DFT results

MoN [P63/mmc], +1% uniaxial strain along [0001] / DFT (LDA) (remark: without LO-TO splitting) / highest-frequency Γ mode without LO–TO splitting 620 cm⁻¹
barium silicide [P6/mmm, No. 191] / DFT (LDA) (remark: without LO-TO splitting) / highest-frequency Γ mode without LO–TO splitting 439 cm⁻¹ [experiment: BaSi2 (orthorhombic, Pnma): highest zone-centre phonon = 486 cm⁻¹ (film, Raman microscopy)]